1. zincblende gallium mononitride, at 2 GPa: r2SCAN V/N 11.6 A^3/atom; vs experiment: GaN (P63mc) at ambient pressure: volume = 11.52 Å³/atom (diffraction)